PBE predicts that P_Te in MnNiSeTe (P3m1) (16.7% P) has a density of states within about 0.4 eV of the Fermi energy of 0.602 states/eV per atom, an electron spin polarization in an energy window around E_F of 14.27 %, a total spin moment m_s of the cell of 18.71 Bohr magnetons and a highest spin magnetic moment among all atomic sites of 3.475 Bohr magnetons.

HSE06@PBE gives Li2SeO4 (Cmcm) a calculated E_gap of 5.56 eV.

r2SCAN gives a (10-10) slab of Nb2AlC MAX phase (P6_3/mmc) (5.4 Å film) an E_vac − E_F of 4.35 eV.

LDA gives a neutral C vacancy in Si7C (P-43m) (32-atom cell, Si-rich) (remark: doubtful: it includes the strain energy of another functional's geometry) a defect formation enthalpy ΔH_f of 3.04 eV.

AM05 gives RhCo (R-3m) a calculated E_gap of 0.00 eV.

PBEsol predicts that a (110) film of Co (about 9 Å thick, with Fe for the outermost Co) has a calculated E_gap of 0.00 eV.

PET-OMAD-S (machine-learned potential) predicts that B20 NiSi (P2_13) has a volume per atom of 11.2 Å^3/atom. As measured, NiSi (Pnma) has a volume of 12.10 Å³/atom (diffraction).

PBEsol predicts that Li4C2PN3 (Amm2) has a volume per atom of 14.4 Å^3/atom.

PBE predicts that a (110) slab of diamond cubic Si (Fd-3m) (9.6 Å film, hydrogen-capped) has an electron affinity (EA) of 3.64 eV.

CHGNet 0.3.0 (machine-learned potential) gives the (11-20) surface of RhPt (R-3m) (8.2 Å film) a surface formation energy of 1.53 J/m^2.

LDA predicts that MnCrGe2 (Fm-3m) has a unit cell dimension a of 5.805 angstrom, a density of 8.563 g/cc, a ⟨d_NN⟩ of 2.514 angstrom and a shortest interatomic distance of 2.514 angstrom.

r2SCAN+D3(BJ) gives a sheet of tetradymite-type Bi2SeTe2 (R-3m) (3 layers) an ionization energy of 5.28 eV.

SevenNet-l3i5 (machine-learned potential) predicts that inverse Heusler Mn2CoSi has a volume per atom of 11.1 Å^3/atom.

LDA gives a (11-20) slab of CoNiSi2As2 (R3m) (8.2 Å film) (remark: doubtful: it includes the strain energy of another functional's geometry) a surface formation energy of 1.04 J/m^2.

r2SCAN predicts that Au2Bi (Fd-3m) (remark: doubtful) has a density of states within about 0.4 eV of the Fermi energy of 0.205 states/eV per atom.

r2SCAN predicts that Mo_W in WB4 (Immm) (under +1.5% of biaxial strain in the (001) plane, 1 in 6) has a substitution energy of -0.26 eV.

PET-OMAD-S (machine-learned potential) predicts that Al_Zn in CsCl-type LaZn (Pm-3m) (1 in 16) has a substitution energy of -0.08 eV.

PBEsol gives Pb_Al in NbWAlC (P6_3mc) (1 in 8) a substitution energy of 1.86 eV.

PBE predicts that NaCuHf2Se5 (Cmcm) has a volume per atom of 24.4 Å^3/atom. As measured, it has a volume of 23.10 Å³/atom (diffraction).

PBE gives a neutral P vacancy in In4PAsSb2 (R3m) (32-atom cell) (remark: doubtful) a total spin moment m_s of the cell of 0.004 Bohr magnetons and a highest spin magnetic moment among all atomic sites of 0.001 Bohr magnetons.

PET-OMat-S (machine-learned potential) gives V_N^× (site 1 of 4) in Sn3N4 (P31c) (28-atom cell, Sn-rich) a defect formation enthalpy ΔH_f of 1.42 eV.

PBE+D3(BJ) predicts that a (100) slab of orthorhombic Cu2GeSe3 (8.0 Å film) has an E_vac − E_F of 5.01 eV.

RPBE predicts that a (111) slab of CaF2-type PtAl2 (6.8 Å film) (remark: doubtful: it includes the strain energy of another functional's geometry) has a surface formation energy of 1.13 J/m^2.

rev-vdW-DF2 predicts that TaWTe4 (P-6m2) has a density of states within about 0.4 eV of the Fermi energy of 0.449 states/eV per atom.